DFT results

Calculations on a thin film exposing the (001) face of Al2 La1 Rh1 (about 11 Å thick (on the ordered crystal's own axes), with Sn for the outermost Al) with DFT-r2SCAN yield a N(E) within ~0.2 eV of EF of 0.655 states/eV per atom. Calculations on F2 Hf1 O6 P2 (P-3m1) with DFT (LDA) yield an effective mass of electrons of 0.92 m_0. With AM05, we obtain for Al2 Mg1 Pd5 (Fmmm) a N(E) within ~0.4 eV of EF of 0.346 states/eV per atom. Calculations on a thin film exposing the (110) face of Ga1 Pd1 Rh1 Zn1 (about 8 Å thick, with Cd for the outermost Ga) with DFT-HSE06 (remark: doubtful) yield a N(E) within ~0.2 eV of EF of 0.308 states/eV per atom. With optB88-vdW, we obtain for a Sb-on-P substitution (4-fold site) in Ca2 Ga1 P3 Pt7 (F222) (1 in 12) a N(E) within ~0.4 eV of EF of 0.348 states/eV per atom. With r²SCAN+D3(BJ)-ATM, we obtain for a neutral vacant Al site (site 1 of 2) in Al4 In1 N5 (Imm2) (50-atom cell) a calculated maximum bandgap in the neighbourhood of the Fermi energy of 1.606 eV and a calculated E_gap (HOMO-LUMO) of 0.766 eV. When Al0.8In0.2N (alloy, P63mc) is measured, the band gap is 4.44 eV (film, in the basal plane, 300 K, spectroscopic ellipsometry). Calculations on an ultrathin sheet of Se6 Ta1 Zr2 with r²SCAN+SOC yield a N(E) within ~0.4 eV of EF of 0.387 states/eV per atom. With DFT-HSE06, we obtain for Ga2 S1 Se1 Te1 (Cc) a calculated bandgap of 2.55 eV.